Compound  Symmetry  System  Theory  Remark  Result  lab value
BaAuAl2Ge  I4mm, No. 107  -  OFR2  -  density of states within about 0.2 eV of the Fermi level 0.296 states/eV per atom  -
Rh3Co  Pm-3m, No. 221  -  PBEsol  -  magnetic moment 0.67 μB/atom  -
Mg2STe  I-42d  -  PBEsol  -  elastic constant C33 56.13 GPa; elastic constant C44 22.02 GPa; Poisson's ratio (Hill average) 0.358; longitudinal speed of sound in a polycrystal 4.556 km/s; transverse speed of sound in a polycrystal 2.140 km/s; elastic Debye temperature 237.9 K  -
ScZnAsO  P4/nmm  -  PBEsol  -  calculated band gap 0.50 eV  -
Y2Zn2Al4SiGe  Amm2, No. 38  -  r2SCAN  -  density of states within about 0.2 eV of the Fermi level 0.452 states/eV per atom  -
Nb3VS10  Pm, No. 6  -  r2SCAN  -  hole mass (harmonic mean over directions) 0.385 m_e  -
Ag5In  P2/m, No. 10  -  PBEsol  doubtful  density of states within about 0.4 eV of the Fermi level 0.301 states/eV per atom  -
CdPbSe2  P4/mmm, No. 123  -  SevenNet-0 (machine-learned potential)  -  formation energy -0.49 eV/atom  -
AlSiP  Cm, No. 8  -  HSE06  -  calculated band gap 1.66 eV  -
MgYScPt2  I-4m2, No. 119  biaxially strained by +0.5% in the (001) plane  TM  -  density of states within about 0.2 eV of the Fermi level 0.713 states/eV per atom; energy relative to the unstrained cell 0.355 meV/atom; mean in-plane stress, positive in tension 0.599 GPa  -
InGaAl4P2As4  Cm  +3% biaxial strain in the (100) plane  r2SCAN  without LO-TO splitting  highest zone-center phonon 400 cm-1  -
Cs3Au2Br  Immm, No. 71  -  LAK  -  calculated smallest direct gap 3.014 eV  -
TaWSe3Te  P3m1, No. 156  biaxially strained by -1.5% in the (0001) plane  rev-vdW-DF2  -  calculated band gap 0.00 eV  -
Lu2Pt2Al  Immm, No. 71  -  SevenNet-l3i5 (machine-learned potential)  -  volume 20.2 Å³/atom  -
KLiCdS2  I-4m2  on the lattice of KLiZnS2  B1WC  -  calculated band gap 3.25 eV  -
Hf5Pd3  P4/mmm, No. 123  -  HSE06  -  calculated band gap 0.00 eV  -
zinc-blende GaN  F-43m, No. 216  at a pressure of 6 GPa  GFN1-xTB (tight binding)  -  volume 12.2 Å³/atom  GaN (P63mc) at ambient pressure: volume = 11.52 Å³/atom (diffraction)
PdGe  P213, No. 198  with the lattice vectors of NiGe  r2SCAN+SOC  doubtful: the average over energy may be far from the value at the Fermi level itself, and can even change the other way  density of states within about 0.2 eV of the Fermi level 0.227 states/eV per atom  -
NbTe2H  R3m  -  PBEsol on HSE06 bands + spin-orbit coupling  doubtful  hole mobility at 300 K (mean over directions) 50.93 cm²/(V s); hole mobility at 300 K (along c) 30.39 cm²/(V s)  -
NbGa  Cmcm, No. 63  biaxially strained by -1% in the (010) plane  SevenNet-0 (machine-learned potential)  -  volume 16.6 Å³/atom  -
NbAgNi4  F-43m, No. 216  -  HSE06  -  volume 12.4 Å³/atom  -
Cu3AsSe3S  R3m, No. 160  -  r2SCAN+D4  -  calculated band gap 0.00 eV  -
Be5STe4  R3m  -  MACE-MPA-0 (machine-learned potential)  -  shear modulus (Hill average) 33.72 GPa; Young's modulus (Hill average) 85.74 GPa; elastic constant C11 110.1 GPa; elastic constant C12 44.14 GPa; elastic constant C13 29.76 GPa; elastic constant C33 135.1 GPa  -
Al2BP2As  P3m1, No. 156  -  PBEsol  -  transverse speed of sound in a polycrystal 4.228 km/s; elastic Debye temperature 531.4 K  -